Calculated properties

Formula  Symmetry  System  Functional  Remark  Volume [Å³ per atom]  experiment
BaCaTi₂O₆  P4mm, no. 99  -  MACE-MPA-0+D3(BJ) (machine-learned potential)  -  12.4  -
rutile (titania)  -  under biaxial strain of -1.2% in the (100) plane  GGA-PBEsol  -  10.3  unstrained TiO2 (P42/mnm): volume = 10.39 Å³/atom (300 K, diffraction)
CaCd₂  I4/mmm, no. 139  -  MS2  -  25.0  -
Ba2TiSnO6  P4/mmm  +3% biaxial strain in the (001) plane  r2SCAN meta-GGA  -  14.0  -
Na2MnCoAs2  P-4m2  -0.8% biaxial strain in the (110) plane  GGA-PBEsol  doubtful  17.4  -
Sn3SiSe8  C2/m  -  DFT-LDA  -  24.7  -
Mg₂ZnO₃  P3̄m1, no. 164  under biaxial strain of -1.6% in the (0001) plane  r2SCAN meta-GGA  -  9.2  -
Zr₂VN  P6₃/mmc, no. 194  -  GGA-PBEsol  -  15.5  -
InGaSb₂  Ima2, no. 46  -  SevenNet-0 (machine-learned potential)  -  33.3  -
TiRu₂Al  P4/mmm, no. 123  -  GGA-PBEsol  -  13.7  -
Cd₄SSe₂Te  P3m1, no. 156  -  PET-OMAD-S (machine-learned potential)  -  28.7  -
gold monobromide  P4₂/ncm, no. 138  uniaxial [100] strain of -2%  DFT-LDA  -  25.1  unstrained AuBr (P42/ncm): volume = 28.02 Å³/atom (diffraction)
h-MgO  P63/mmc  at 8 GPa  rigid-ion Morse (force field)  -  10.7  MgO (Fm-3m) at ambient pressure: volume = 9.34 Å³/atom (diffraction)
CuAu-type MgIn  -  under biaxial strain of -1% in the (110) plane  GGA-PBE  -  23.3  unstrained MgIn (P4/mmm): volume = 23.03 Å³/atom (diffraction)
Ti₂NbVN₄  R3m, no. 160  under biaxial strain of +3% in the (101̄0) plane  GFN1-xTB (tight binding)  -  8.5  -
B2 AlCo  Pm3̄m, no. 221  -  vdW-DF-cx  -  11.5  -
Mg₄SSe₃  R3m, no. 160  -  RPBE  -  27.3  -
Cs2CdSe2O6  R-3m  -  GGA-PBE  -  19.8  volume = 18.52 Å³/atom (298 K, diffraction)
Hf₃Al₃C₅  P6₃/mmc, no. 194  under biaxial strain of +2% in the (0001) plane  GGA-PBEsol  -  12.1  -
TaOS  Cmmm, no. 65  under 2 GPa pressure  GGA-PBE  -  15.4  -
Ru₂Hg₂O₇ pyrochlore  -  -  MACE-MPA-0 (machine-learned potential)  -  12.7  volume = 12.06 Å³/atom (293 K, diffraction)
Li₃Ga  Fm3̄m, no. 225  -  PW91  -  16.2  -
Fe₈Co₇Ni  P4/mmm, no. 123  under biaxial strain of -2% in the (001) plane  PET-OMat-S (machine-learned potential)  -  11.4  -
ruthenium monosilicide  F4̄3m, no. 216  -  r2SCAN meta-GGA  -  18.5  -
WMo₂S₆  Cm, no. 8  under biaxial strain of +1.5% in the (001) plane  PET-MAD-S 1.6+D3(BJ) (machine-learned potential)  -  18.3  -
wurtzite gallium(III) arsenide  P6₃mc, no. 186  -  PBEsol+D3(BJ)  -  22.6  GaAs (F-43m): volume = 22.59 Å³/atom (diffraction)
LiAg₃  I4/mmm, no. 139  -  GGA-PBE  -  17.2  -
In₃Sn₂  Fmmm, no. 69  -  GGA-PBEsol  -  26.0  -
Zn₆S₅Se  P3m1, no. 156  -  GGA-PBEsol  -  19.7  -
trigonal potassium fluorogermanate  -  uniaxial [0001] strain of -1%  r2SCAN meta-GGA  -  13.9  unstrained K2GeF6 (P-3m1): volume = 14.13 Å³/atom (diffraction)
Ti₂WC₃  I4/mmm, no. 139  -  MACE-MPA-0 (machine-learned potential)  -  10.2  -
YAlO3  R-3c  at 2 GPa  PET-MAD-S 1.6 (machine-learned potential)  -  10.0  YAlO3 (P63/mmc) at ambient pressure: volume = 12.34 Å³/atom (diffraction)